Computed values

- LaAlIn<sub>2</sub>O<sub>6</sub> (#148): r2SCAN average volume per atom 14 Å^3/atom
- SiGe (P-3m1): BEEF-vdW average volume per atom 22 Å^3/atom
- ScAgSe2 (R3m): LDA average volume per atom 22 Å^3/atom
- Na2TiTeO6 (Fm-3m): r2SCAN average volume per atom 11 Å^3/atom
- SrTiPd<sub>2</sub>Al (#119): LDA average volume per atom 19 Å^3/atom
- CsScGeBr3Cl3 (P1): r2SCAN average volume per atom 36 Å^3/atom
- Cd<sub>3</sub>Hg<sub>2</sub>Se<sub>3</sub>Te<sub>2</sub> (#8): HISS+SOC average volume per atom 31 Å^3/atom
- Sc<sub>2</sub>As<sub>2</sub>STe<sub>5</sub> (#160): rVV10 average volume per atom 28 Å^3/atom
- Rb<sub>2</sub>KPdCl<sub>2</sub>F<sub>4</sub> (#87): PBEsol average volume per atom 22 Å^3/atom
- Ni<sub>2</sub>B (dinickel boride) (#140), 3 GPa: r2SCAN average volume per atom 8 Å^3/atom [measured: Ni2B (I4/mcm) at ambient pressure: volume 8.82 Å³/atom (diffraction)]
- Si<sub>2</sub>ZrTiO<sub>8</sub> (#35): MS-PBEl average volume per atom 10 Å^3/atom
- RaAuOF (#129): HSE12s average volume per atom 18 Å^3/atom
- Ge<sub>2</sub>P<sub>2</sub>Te<sub>5</sub> (#164): r2SCAN+rVV10 average volume per atom 26 Å^3/atom
- In<sub>3</sub>AlAs<sub>3</sub>N (#160): r2SCAN average volume per atom 23 Å^3/atom
- SrMgAg2Zn2 (P-3m1): optB88-vdW average volume per atom 22 Å^3/atom
- Rb<sub>2</sub>MnCl<sub>5</sub>Br (#107): r2SCAN0 average volume per atom 28 Å^3/atom
- PbGe<sub>8</sub>Si<sub>3</sub> (#156): optB88-vdW average volume per atom 25 Å^3/atom
- Y<sub>2</sub>Ir<sub>6</sub>B (#225): vdW-DF2 average volume per atom 17 Å^3/atom
- ScAlSn (Cmcm): r2SCAN-L average volume per atom 21 Å^3/atom
- Li<sub>2</sub>IrIn (#216): PBEsol average volume per atom 15 Å^3/atom [measured: Li2IrIn (Fm-3m): volume 17.01 Å³/atom (diffraction)]
- WV<sub>2</sub>B<sub>6</sub> (#191): r2SCAN average volume per atom 8 Å^3/atom
- VPd<sub>2</sub>Zn (#123): PET-OMat-S (machine-learned potential) average volume per atom 14 Å^3/atom
- Ti2WCu6 (P6/mmm): PET-MAD-S 1.6 (machine-learned potential) average volume per atom 13 Å^3/atom
- Ni<sub>2</sub>Ge (dinickel germanide) (#194), (11-20) in-plane biaxial strain of +1%: PET-OMat-S (machine-learned potential) average volume per atom 12 Å^3/atom